Calculated properties

Crystal & Symmetry & System & experiment & Theory & Remark & Calculated minimum direct band gap [eV] \\
\hline
SnWO$_5$ & No. 107 & - & - & DFT (r2SCAN) & - & 2.909 \\
Be$_4$Se$_3$S & No. 215 & - & - & GW (G0W0 from PBE) & - & 3.683 \\
PbSnO$_3$ & No. 99 & - & PbSnO3 (Fd-3m): band gap = 2.8 eV (powder, UV-vis diffuse reflectance) & MS2 & - & 2.458 \\
MoSeTe & - & nanosheet, biaxial in-plane strain ε = +4.8% & - & HSEsol & - & 1.463 \\
BaTiS3 & R3m & - & BaTiS3 (quasi-1D hexagonal, P63cm): band gap = 0.28 eV (optical absorption) & HSE03 & - & 1.364 \\
MgHgSe$_2$ & No. 156 & -2.25% strain along [1$\bar{1}$00], no Poisson relaxation & - & GW (G0W0 from PBE) & - & 0.844 \\
Sb$_2$Se$_3$ & No. 62 & +3% strain along [010], no Poisson relaxation & unstrained Sb2Se3 (Pnma): smallest direct gap = 1.22 eV & HSE06@PBE & - & 1.206 \\
BaCaHf$_2$O$_6$ & No. 123 & - & - & HSE06@PBE & - & 5.733 \\
GeSi$_2$O$_6$ & No. 21 & - & - & HSE06@PBE & - & 6.399 \\
GeSiN$_2$O & No. 9 & +3% isotropic strain within the (001) plane & - & PBE0@PBE & - & 5.398 \\
trigonal LiNbO$_3$ & - & uniaxially strained by -1.5% along [11$\bar{2}$0] & unstrained LiNbO3 (R3c): smallest direct gap = 3.9 eV (single crystal, 298 K, direct transition) & DFT (PBE) & - & 3.515 \\
GeSi$_5$ & No. 156 & at 1 gigapascals & - & HSE06@PBE & - & 1.878 \\
ZrNF & No. 216 & uniaxially strained by +1% along [001] & - & DFT (PBE) & - & 3.703 \\
Li3AlGa2S3Se3 & Cm & - & - & hybrid DFT (HSE06) & - & 1.960 \\
Ga2AlAs3 & Imm2 & - & - & DFT (r2SCAN) & - & 1.467 \\
naquite (FeSi) & - & - & smallest direct gap = 0.07 eV (cubic FeSi (B20), single crystal, 7 K, spectroscopic ellipsometry) & r2SCANh & doubtful: the step to a band edge, which was taken from another method's bands, may not hold here & 1.057 \\
LaY$_5$Al$_2$O$_{12}$ & No. 8 & - & - & HSE06@PBE & - & 6.265 \\
ZrTiS$_4$ & No. 164 & +2% isotropic strain within the (0001) plane & - & hybrid DFT (HSE06) & doubtful: the step to a band edge, which was taken from another method's bands, may not hold here & 0.971 \\
SnSi$_7$Ge$_8$ & No. 6 & +2% isotropic strain within the (100) plane & - & HSE06@PBE & - & 0.655 \\
Sn3PtS6Se2 & Cm & at 1 GPa & - & HSE06@PBE & - & 1.441 \\
NaScSn2O6 & I-42m & - & - & DFT (PBE) & - & 1.558 \\
In$_5$Ga$_3$N$_8$ & No. 35 & - & - & HSE06@PBE & - & 1.075 \\
TiGeO$_4$ & No. 216 & - & - & GW (G0W0 from PBE) & - & 6.915 \\
CaPbZr2O6 & Pmm2 & - & - & HSE06@PBE & - & 4.655 \\